crystal & symmetry & case & observed & functional & result \\
\hline
MgCdZn2S4 & R3m & - & - & PBEsol & lowest optical phonon frequency at Γ (imaginary shown as negative) 41.18 cm-1; relative permittivity εr (electronic contribution, averaged over directions) 5.641; directionally averaged long-wavelength refractive index 2.375; double refraction (ne − no) -0.007 \\
SnS2 & Fd-3m & shear strain of +3.6% between the [001] and [110] directions & unstrained SnS2 (CdI2 type, P-3m1): refractive index = 2.72 (single crystal, at 2100 nm, in the basal plane, 300 K, reflectivity); unstrained SnS2 (P-3m1): electronic permittivity = 5.7 (along c) & r2SCAN & lowest optical phonon frequency at Γ (imaginary shown as negative) 61.74 cm-1; relative permittivity εr (electronic contribution, averaged over directions) 6.389; directionally averaged long-wavelength refractive index 2.528 \\
AgLi2Cl3 & Immm & - & - & PET-MAD-S 1.6 (machine-learned potential) & lowest optical phonon frequency at Γ (imaginary shown as negative) -95.38 cm-1 \\
Pd2LaBaP2 & P-3m1 & - & - & PET-OMat-S (machine-learned potential) & lowest optical phonon frequency at Γ (imaginary shown as negative) 65.78 cm-1 \\
Zn3Au4Zr & P4/mmm & - & - & PBEsol & lowest optical phonon frequency at Γ (imaginary shown as negative) 44.26 cm-1 \\
CdSrNa2Cl6 & Fm-3m & - & - & MACE-MPA-0 (machine-learned potential) & lowest optical phonon frequency at Γ (imaginary shown as negative) -106.8 cm-1 \\
WN2 & P-6m2 & - & - & PBEsol & lowest optical phonon frequency at Γ (imaginary shown as negative) 563.1 cm-1; relative permittivity εr (electronic contribution, averaged over directions) 13.65; directionally averaged long-wavelength refractive index 3.695 \\
NiGa2Se4 & P-42m & - & - & PBEsol & lowest optical phonon frequency at Γ (imaginary shown as negative) 68.01 cm-1 \\
CsTaOBrCl3 & P1 & - & - & PET-OMAD-S (machine-learned potential) & lowest optical phonon frequency at Γ (imaginary shown as negative) 46.34 cm-1 \\
VAu & P21/m & - & - & PET-OMAD-S (machine-learned potential) & lowest optical phonon frequency at Γ (imaginary shown as negative) 39.50 cm-1 \\
Au4Hf & I4/m & +1% uniaxial deformation along [001] & - & HSE06 & lowest optical phonon frequency at Γ (imaginary shown as negative) 76.40 cm-1 \\
In2Au & Fm-3m & +0.8% uniaxial deformation along [111] & - & HISS & lowest optical phonon frequency at Γ (imaginary shown as negative) 113.3 cm-1 \\
TlMgCsF4 & I4mm & - & - & r2SCAN & lowest optical phonon frequency at Γ (imaginary shown as negative) 41.99 cm-1; relative permittivity εr (electronic contribution, averaged over directions) 2.688; directionally averaged long-wavelength refractive index 1.639; double refraction (ne − no) -0.053 \\
Lu3HfPd4 & Cm & +1.6% uniaxial strain along [001], other dimensions held & - & PET-OMat-S (machine-learned potential) & lowest optical phonon frequency at Γ (imaginary shown as negative) 49.17 cm-1 \\
SrO & P63/mmc & P63/mmc starting geometry & SrO (Fm-3m): electronic permittivity = 3.3 (from n squared); SrO (rock-salt, Fm-3m): refractive index = 1.88 (at 535 nm) & r2SCAN & lowest optical phonon frequency at Γ (imaginary shown as negative) 125.9 cm-1; relative permittivity εr (electronic contribution, averaged over directions) 3.156; directionally averaged long-wavelength refractive index 1.776; double refraction (ne − no) 0.006 \\
Ta2WVC4 & Amm2 & - & - & PET-OMat-S (machine-learned potential) & lowest optical phonon frequency at Γ (imaginary shown as negative) 130.4 cm-1 \\